HSE06 predicts that MoPdS₄ in P2₁/c has a volume per atom of 16 Å3/atom.

SevenNet-l3i5 (machine-learned potential) predicts that AgCuFe2O4 in P-6m2 has a G_VRH of 39.63 GPa, a Hill-averaged Young's modulus of 108.2 GPa, a C11 of 176.8 GPa, a C12 of 83.66 GPa, a C13 of 94.31 GPa and a C33 of 372.7 GPa.

HSEsol predicts that BiCsSr in P4/nmm (P = 2 GPa) has an average electron effective mass of 0.18 m_e.

HSE06 predicts that Zn2GaMg in Pmma (+1% uniaxial strain along [001]) has a calculated energy band gap of 0.0 eV.

r2SCAN predicts that O₆Si₂Sn in C222 (P = 5 GPa) (remark: doubtful) has a directionally averaged hole effective mass (harmonic mean) of 1.688 m_e.

PET-OMAD-S (machine-learned potential) gives MoOs₃ in Pmmn a volume per atom of 14 Å3/atom.

r²SCANh predicts that Ca₄HfO₈Pt in P2/m ((010) biaxial strain, ε = -4.5%) has a calculated energy band gap of 2.1 eV.

HSE06+D3(BJ) predicts that Nb3S2Te4 in P3m1 (at 4.5 GPa) has a calculated energy band gap of 0.0 eV.

PBEsol predicts that AuBi in P6₃/mmc has an incompressibility of 91 GPa.

PBEsol gives IrPd₅Si₃ in I4̄m2 a volume per atom of 15 Å3/atom.

PET-OMat-S+D3(BJ) (machine-learned potential) gives Ca2AsI in P3m1 a ΔEf of -1.5 eV atom⁻¹.

PET-OMat-S (machine-learned potential) gives Ti5Au in P4/mmm a C44 of 67.99 GPa, a Poisson's ratio νH in the Hill approximation of 0.303, a polycrystalline longitudinal elastic wave velocity vl of 4.891 km s⁻¹, a speed of sound (shear waves, polycrystal) of 2.598 km s⁻¹ and a Debye temperature derived from elastic moduli of 334.7 K.

HSE06+D3 gives COTe in R3m (+1% uniaxial strain along [11-20]) a c lattice constant of 6.307 angstrom, a ρ_calc of 2.833 g/cm3, an average distance from each atom to its closest neighbor of 1.413 angstrom, a minimum first-shell coordination distance d_min of C of 1.156 angstrom, a distance from C to its farthest first-shell neighbor of 1.156 angstrom and an average transverse strain of -0.178 %.

PBEsol predicts that AgAu₈Sn₂ in C2/m has a minimum first-shell coordination distance d_min of Ag of 2.893 angstrom and a distance from Ag to its farthest first-shell neighbor of 2.937 angstrom.

MS0 gives AlGaPbBr6 in R3 a calculated energy band gap of 3.1 eV.

SCAN predicts that B2 GaRu in Pm3̄m ((001) biaxial strain, ε = +0.75%) has a volume per atom of 13 Å3/atom. In experiments on unstrained GaRu (Pm-3m), the volume is 13.64 Å³/atom (diffraction).

rev-vdW-DF2 gives HfS₃Se₃Zr₂ in R3 (under uniaxial strain of -1.5% in the [112̄0] direction) (remark: doubtful) an average electron effective mass of 0.48 m_e.

MGGAC gives Fe2CrCSn in P4/mmm (-1% biaxial strain in the (001) plane) a calculated energy band gap of 0.0 eV.

PET-OMat-S (machine-learned potential) predicts that AuRh₄Sn₃ in P4/mmm has a G_VRH of 43.69 GPa, a Hill-averaged Young's modulus of 119.7 GPa, a C11 of 200.5 GPa, a C12 of 120.2 GPa, a C13 of 137.5 GPa and a C33 of 193.0 GPa.

CHGNet 0.3.0 (machine-learned potential) predicts that CuHf₂PdTi₂ in Cmmm ((001) biaxial strain, ε = -1.2%) (remark: doubtful: it relaxed to a cell whose proportions differ from the given one's by over 8%) has a volume per atom of 18 Å3/atom.

HSE06 gives CoCuLu₂O₆ in R3̄ (at the lattice parameters of La₂CoCuO₆) a calculated energy band gap of 1.7 eV.

HSE06 gives Hf₂PdSb₃ in P4̄m2 a density of states N(E) averaged over approximately EF ± 0.2 eV of 0.292 states/eV per atom.

EAM (force field) gives CoPdTi2 in Pm (remark: doubtful: it relaxed to a cell whose proportions differ from the given one's by over 8%) a volume per atom of 16 Å3/atom.

PBEsol+DMFT predicts that Al₃Ni₂ in I4/mmm has a calculated energy band gap of 0.0 eV.